Computed values

crystal, symmetry, system, method, remark, result, measured
Ga2AlAs3, I-4m2, "(100) facet, 10.2 Å thick film", GGA-PBE, -, ionization energy 5.1 eV, -
Ga2Al3As4Sb, R3m, "Si_Al (site 1 of 3), 1 out of 12", PBE+D3(BJ), doubtful: it includes the strain energy of another functional's geometry, substitution energy 1.7 eV, -
CrB-type ZrPt, -, "(001) facet, 10.7 Å thick film", GGA-PBEsol, -, mean distance to the nearest neighbour 2.700 Å; distance between the film's outermost nuclei 8.382 Å; shortest distance between two atoms 2.677 Å, -
AuAg3, P63/mmc, -, WC, -, density of states within about 0.2 eV of the Fermi level 0.291 states/eV per atom, -
In3P2As, P3m1, "(11-20) facet, 10.5 Å thick film", r²SCAN, -, surface energy 0.7 J/m2, -
eta2-AlCu, C2/m, "In substituting for Al (next to 5 Al and 6 Cu), 1 in 15", r²SCAN, doubtful: it includes the strain energy of another functional's geometry, substitution energy 0.6 eV, -
η-Hf3N2, R-3m, "(11-20) facet, 11.2 Å thick film", r²SCAN, -, mean distance to the nearest neighbour 2.181 Å; distance between the film's outermost nuclei 9.588 Å; shortest distance between two atoms 2.042 Å, -
La2Ti2SiO9, C2/m, "neutral v_O (site 7 of 7), 28 atoms per supercell, pure elements as reference", SevenNet-l3i5+D3(BJ) (machine-learned potential), -, defect formation energy 5.8 eV, -
PtCuAl4, Cmme, -, GGA-PBEsol, -, density of states within about 0.4 eV of the Fermi level 0.393 states/eV per atom, -
AlInGa4Se6, -, sheet, GGA-PBE, doubtful, electron affinity 4.0 eV, -
SnSi2Ge3, P3m1, "neutral Sn interstitial, 24-atom cell, from the pure elements", r²SCAN, doubtful: it includes the strain energy of another functional's geometry, defect formation energy 4.5 eV, -
CoCu, P-6m2, -, GGA-PBE, -, net moment 0.8 μB/atom, -
WP2, C2/m, "(110) facet, 8.7 Å thick film", GGA-PBE, -, density of states within about 0.2 eV of the Fermi level 0.474 states/eV per atom, -
ZrSiO4, Imm2, "neutral O vacancy (site 2 of 4), 36-atom cell, from the pure elements", GGA-PBEsol, -, defect formation energy 5.4 eV, -
SrAg2Au3, Cmmm, -, GGA-PBE, -, volume 22 Å³/atom, -
LiNiSSe, P3m1, "(11-20) facet, 6.9 Å thick film", GGA-PBE, -, work function 4.9 eV, -
BAl3N4, P-43m, "Co_B, 1 out of 4", LDA, -, lattice constant a 4.215 Å; mean distance from the doped site to its 4 nearest neighbours 1.921 Å; change in volume per atom 3.400 %, -
Al4TeSeSO, -, freestanding sheet, MS2, doubtful, electron affinity 4.2 eV, -
L10 NiCu, P4/mmm, "(110) surface, 7.1 Å film", BLYP, -, surface energy 1.6 J/m2, -
MgSiSb2, Pna21, -, r²SCAN, doubtful: it includes the strain energy of another functional's geometry, energy of formation -0.1 eV/atom, -
Zn3SSe2, P3m1, "neutral S interstitial, 24-atom cell, from the pure elements", GGA-PBE, -, defect formation energy 2.0 eV, -
GeSi5, I-4m2, "(100) facet, H-passivated thin film, t = 7.8 Å", HSE06@PBE, -, electron affinity 3.2 eV, -
WN, P63/mmc, "Sb substituting for W (site 2 of 2), 1 in 16", optB88-vdW, doubtful: it includes the strain energy of another functional's geometry, substitution energy 3.8 eV, -
HgSnNP, P3m1, -, GGA-PBE, without LO-TO splitting, top optical phonon 545 cm-1, -
Ba2LaNbO6, C2/m, "(010) facet, 6.1 Å thick film", GGA-PBEsol, -, calculated band gap 2.4 eV, -
GeSiN2O, P21, "(001) surface, 19.3 Å film", HSE06@PBE, -, calculated smallest direct gap 4.516 eV, -
Pb4SO3, -, sheet, GGA-PBEsol, doubtful: it includes the strain energy of another functional's geometry, energy of formation -0.7 eV/atom, -
GaS, P63mc, "sheet, 3 layers", LDA, -, calculated smallest direct gap 1.697 eV, "bulk GaS (P63/mmc): smallest direct gap 2.79 eV (powder, diffuse reflectance)"
In2AlSbAs2, P3m1, "(11-20) facet, 8.7 Å thick film", PBE+D3(BJ), -, electron affinity 3.9 eV, -
BiScSTe2, R3m, "neutral v_Bi (site 1 of 2), 30-atom simulation cell", LDA, -, density of states within about 0.4 eV of the Fermi level 0.264 states/eV per atom, -
TaSTe, R3m, "sheet, 4 layers", r2SCAN+D3(BJ), doubtful, work function 5.0 eV, -
KAg2AsO4, I-42m, -, r2SCAN+D4, -, volume 15 Å³/atom, "volume 15.42 Å³/atom (293 K, diffraction)"